DFT results

SrHfO3 (strontium hafnate) in P4mm by GGA-PBEsol => E_f -3.4 eV atom⁻¹; vs measured: SrHfO3 (Pnma): formation enthalpy -426.26 kcal/mol (298 K)
Cu (copper) in Fm-3m by GGA-PBE => volume per atom 12 Å³/atom; vs measured: volume 11.60 Å³/atom (diffraction)
CSi5 in P-6m2, +0.5% biaxial strain in the (0001) plane by GFN1-xTB (tight binding) => density of states within about 0.4 eV of the Fermi energy 0.133 states/eV per atom, E_strain 0.529 meV per atom, average in-plane stress (tensile positive) 0.966 GPa
Al2Ga2N3As in P3m1, +1% uniaxial strain along [11-20] by CHGNet 0.3.0 (machine-learned potential) (remark: doubtful: it relaxed to a cell whose proportions differ from the given one's by over 8%) => E_strain 0.405 meV per atom, applied uniaxial stress (σ > 0 for tension) 1.032 GPa
VSTe, sheet by GGA-PBE (remark: doubtful) => work function φ 4.5 eV
3C-aluminum nitride by HSE => computed band-gap energy 4.6 eV; vs measured: band gap 5.4 eV (zincblende, indirect)
Ta2O5 (tantalum pentoxide) in Cmmm by LDA => unit-cell parameter a 3.822 angstrom, b 12.95 angstrom, unit-cell parameter c 3.848 angstrom, mass per unit volume 7.706 g/cm³, average nearest-neighbour interatomic distance 1.927 angstrom, shortest Ta–neighbor distance in the first coordination shell 1.895 angstrom; vs measured: Ta2O5 (rhombic): density 8.2 g/cm³
LiBr (lithium bromide) in Fm-3m, on the lattice of LiCl by GGA-PBEsol => Hill shear modulus 36.09 GPa, E_Hill 91.24 GPa, second-order elastic constant C11 128.5 GPa, second-order elastic constant C12 32.40 GPa, second-order elastic constant C44 29.76 GPa; vs measured: unstrained LiBr (NaCl structure, Fm-3m): Young's modulus 37.67 GPa (polycrystal, 298 K, Voigt-Reuss-Hill average of single-crystal constants, from single-crystal elastic constants); unstrained LiBr (rock salt, Fm-3m): shear modulus 14.7 GPa (300 K, Hill average of single-crystal elastic constants, ultrasonic pulse)
In2ZnGeO6 in R-3 by SevenNet-l3i5 (machine-learned potential) (remark: without LO-TO splitting) => top zone-centre optical mode 644 cm^-1
AuCu3-type Pt3Lu by GGA-PBEsol => density of states within about 0.2 eV of the Fermi energy 0.663 states/eV per atom, avg. Fermi velocity vF 4.092 10⁵ m/s
Ga2PBi in R3m, -2% uniaxial strain along [0001] by SevenNet-l3i5 (machine-learned potential) => volume per atom 26 Å³/atom
Zr4GeAs7 in Pm by r²SCAN => volume per atom 19 Å³/atom
In2PSb in R3m by r²SCAN => E_f -0.2 eV atom⁻¹
TiSi2C3 in P3m1, -3% biaxial strain in the (0001) plane by GGA-PBEsol => me* 0.65 mₑ
Mg3CTe in Pm-3m, +2.4% biaxial strain in the (001) plane by r²SCAN => E_strain 8.963 meV per atom, average in-plane stress (tensile positive) 3.237 GPa
Al2GaAs3 in P3m1, +2.4% biaxial strain in the (0001) plane, other dimensions held by GGA-PBEsol => computed minimum direct band gap 0.621 eV
β-brass (ZnCu) by GGA-PBEsol (remark: without LO-TO splitting) => top zone-centre optical mode 217 cm^-1
Hf2SrBaO6 in P4/mmm by GGA-PBE => me* 0.49 mₑ
NiCrAs in P-62m, -3.6% biaxial strain in the (0001) plane by GGA-PBE => lattice strain perpendicular to the (0001) planes 3.509 %
Sn4LiNaAs4 in P2/m, +0.8% biaxial strain in the (001) plane by PET-OMAD-S (machine-learned potential) => E_strain 0.927 meV per atom, average in-plane stress (tensile positive) 0.740 GPa
Bi2Sb2Se3Te3 in Cm by PBE+D3(BJ) => unit-cell parameter a 15.02 angstrom, b 4.150 angstrom, unit-cell parameter c 9.394 angstrom, mass per unit volume 7.291 g/cm³, average nearest-neighbour interatomic distance 2.831 angstrom, lattice angle β of the conventional cell 94.53 °
SnZnNa2O4 in P1 by WC (remark: doubtful: it includes the strain energy of another functional's geometry) => E − E(C2/m ordering) 14.01 meV per atom
NiTiHf2Si4 in Pm by MACE-MPA-0 (machine-learned potential) => lowest Γ-point phonon frequency excluding acoustic modes (imaginary reported as negative) 85.77 cm^-1
Mn2Y2N3Cl3 in P-6m2 by LDA (remark: doubtful: it includes the strain energy of another functional's geometry) => E_f -1.2 eV atom⁻¹
TiZr2HfO8 in C222, -3% biaxial strain in the (001) plane by GGA-PBEsol => volume per atom 13 Å³/atom
H2HgGeO4 in Pmc2_1 by r²SCAN => mass per unit volume 7.178 g/cm³, average nearest-neighbour interatomic distance 1.422 angstrom, unit-cell parameter a 3.020 angstrom, b 4.845 angstrom, unit-cell parameter c 10.72 angstrom, average of the 6 shortest interatomic distances from the Ge site 1.935 angstrom
VCr2As2I2 in C2/m, +0.8% uniaxial strain along [001] by GGA-PBEsol => magnetic moment per atom 1.3 Bohr magnetons per atom
AlGaIn2Se6, sheet, +6% biaxial strain in its plane by GGA-PBE => orientationally averaged effective hole mass (harmonic average) 0.619 mₑ
Pb2SSe in P-4m2 by GGA-PBEsol => volume per atom 37 Å³/atom
Au2Sr3 in R-3 by GGA-PBEsol => density of states within about 0.4 eV of the Fermi energy 0.633 states/eV per atom
GeBi2Sb2Te7 in P3m1 by vdW-DF-cx => computed band-gap energy 0.3 eV
AlGa2As3 in C222 by SevenNet-0 (machine-learned potential) => volume per atom 24 Å³/atom